## triclinic HS2O3Cl3 (space group No. 1)
r2SCAN+D4 results
ρ: 2.06 g/cm³
energy above the lowest-energy combination of other phases: 232 meV per atom

## monoclinic Tl4ZrO4 (space group No. 12)
r2SCAN+rVV10 results
ρ: 9.34 g/cm³
energy above the lowest-energy combination of other phases: 21 meV per atom
cohesive energy (E_coh): 4.68 eV atom⁻¹

## Mg2ZnBeTe4 (space group I-4)
r2SCAN+rVV10 results
formation energy: -0.74 eV atom⁻¹

## tetragonal BeF2 (space group No. 119)
r²SCAN results
volume: 18.4 Å³ per atom
experiment: BeF2 (P6222): volume 12.43 Å³/atom (diffraction)